Crystal  Space group  Theory  Volume per atom [Å3/atom]  experiment
CsFeRuAs2  Pmma, #51  r²SCAN  24  -
BaAu2SnSe4  I222, #23  r2SCAN+rVV10  29  -
V4O7  R3m, #160  PBE  13  V4O7 (P-1): volume 10.04 Å³/atom (diffraction)
UTaCN  Pnma, #62  r²SCAN  13  -
KCaCl3  R-3, #148  r2SCAN+rVV10  30  -
LuAlF6  C2221  r²SCAN  12  -
KAgZnTe2  Cmme  r2SCAN+rVV10  29  -
ZnMnTc2O6  R3, #146  r2SCAN+U  11  -
V3NiPt2  P4/mmm, #123  r²SCAN  13  -
Rb2LiLuSb2  P-4m2  r²SCAN  35  -
Zr2IBr3  Pmn2_1, #31  r2SCAN+rVV10  28  -
LiMnAs  P42/mmc  r²SCAN  18  LiMnAs (P4/nmm): volume 18.72 Å³/atom (diffraction)
Sn2IF3  P-3m1  HSE06  27  Sn2IF3 (Cmcm): volume 22.97 Å³/atom (diffraction)
RbNbBr6  C2/c, #15  PBE  40  -
CaP4O11  P2_1/c, #14  r2SCAN+rVV10  15  -
NaFeO2  Pna21  r2SCAN+U  14  volume 13.60 Å³/atom (diffraction)
USb  R-3m, #166  PBE  30  USb (Fm-3m): volume 29.66 Å³/atom (diffraction)
RuTaO4  Cmmm, #65  r²SCAN  11  -
BaRh6As4  I4/mmm, #139  r²SCAN  18  -
CaThF6  P-6m2, #187  r²SCAN  13  -
MgSO3·5H2O  Cm  r2SCAN+rVV10  10  -
MnSnO4  P2_12_12, #18  r2SCAN+U  10  -
CsMg4Sb3  P4/mmm, #123  PBE  33  -
RbAcS2  R-3m  PBE  33  -
V6Ge2C  P-62m, #189  r²SCAN  12  -
Tb2AgTl  P4/mmm, #123  r²SCAN  26  -
LaAg2O4  I4_1/a, #88  r²SCAN  14  -
SrIF  P4/nmm, #129  r²SCAN  28  -
L21 ScPd2Al  -  r²SCAN  16  -
Li2BaCdBi2  Amm2, #38  r²SCAN  30  -
Ta2O4IBr  Amm2, #38  r2SCAN+rVV10  18  -
CrAsS8  P1, #1  PBE  31  -